Calculated properties

formula & symmetry & system & method & result & experiment \\
\hline
cubic TiOSe & P213 & - & r2SCAN+rVV10 & magnetic moment 0.00 μB per atom & - \\
CsFeO2 & Pnma & - & r2SCAN+U & formation energy -1.78 eV per atom & - \\
Cu2V3Cl8 & R-3m & - & constrained RPA (on PBEsol's bands without spin) & repulsion U in the frontier d bands by constrained RPA 3.1 eV; Hund's coupling J in the frontier d bands by constrained RPA 0.38 eV; ratio U/W of the frontier d bands by constrained RPA 2.55; ratio of the cost of moving an electron between two ions to its orbitals' spread by hopping 3.40 & - \\
monoclinic Sr3Ga2P4 & C2/c & - & a fit to the RPA's screening (on r2SCAN's bands) & inverse range of the screening 1.21 Å⁻¹ & - \\
orthorhombic PbCrO3 & Pnma & - & r2SCAN+U & volume 11.5 Å³ per atom & - \\
hexagonal GdNiP & P63/mmc & - & r²SCAN & largest atomic moment 7.12 μB; magnetisation 1.64 T; size of the spin polarisation at Fermi level 39 %; lead of parallel spins over the best other order 21 meV per magnetic atom & - \\
B2 CaTl & - & - & r²SCAN & volume 28.7 Å³ per atom & volume 28.47 Å³/atom (diffraction) \\
Zr2Ir3Sn & R-3m & - & r²SCAN & volume 17.8 Å³ per atom & - \\
orthorhombic WReB & Fmmm & - & r²SCAN & volume 11.9 Å³ per atom & - \\
tetragonal CsRh2As2 & I4/mmm & - & r²SCAN & shear modulus 35 GPa; Young's modulus 85 GPa & - \\
monoclinic Cs4CrOsP4 & C2/m & - & r2SCAN+rVV10 & largest atomic moment 1.80 μB; magnetisation 0.00 T; size of the spin polarisation at Fermi level 0.0 %; lead of parallel spins over the best other order -27 meV per magnetic atom & - \\
Cu3Au-type Mn3Ge & - & - & r²SCAN & bulk modulus 84 GPa & Mn3Ge (hexagonal kagome, antiferromagnetic, P63/mmc): bulk modulus 65.9 GPa (single crystal, 300 K, resonant ultrasound spectroscopy) \\
trigonal barium zinc oxide & P3121 & - & HSE & magnetic moment 0.00 μB per atom & - \\
orthorhombic TlLuF4 & Cmcm & - & HSE & theoretical band gap 5.79 eV & - \\
rhombohedral Au3SBr & R3m & - & HSE & theoretical band gap 2.84 eV & - \\
Na3Fe5O9 & C2/c & - & r2SCAN+U & density 3.81 g/cm³; energy above competing phases 10 meV/atom & - \\
orthorhombic Mg2BeSe3 & Cmc21 & - & r²SCAN & magnetic moment 0.00 μB per atom & - \\
Cs2Pb2S3 & R-3m & - & r2SCAN+rVV10 & theoretical band gap 0.95 eV & - \\
tetragonal LuMnGe & P4/nmm & - & r²SCAN & formation energy -0.66 eV per atom & - \\
Cs2CuVS4 & Fddd & no spin & GGA-PBE & density 3.43 g/cm³; cohesive energy 3.90 eV/atom & - \\
trigonal Tl2MnF6 & P-3m1 & - & GGA-PBE & formation energy -2.21 eV per atom & - \\
rhombohedral Ba3Lu4O9 & R3 & - & r²SCAN & mean linear thermal expansion at 300 K in the full quasi-harmonic approximation by r2SCAN 10.1 10⁻⁶/K; share of the positive part of the expansion at 300 K that modes with a negative Grüneisen parameter cancel, by r2SCAN 0.0 % & - \\
cubic SrVF6 & Fm-3m & element: K & r2SCAN+U & mean voltage of filling it with K 3.55 V & - \\
rhombohedral K2NaAu3Bi2 & R3m & - & r2SCAN+rVV10 & density 8.14 g/cm³; energy above competing phases 13 meV/atom; cohesive energy 2.81 eV/atom & - \\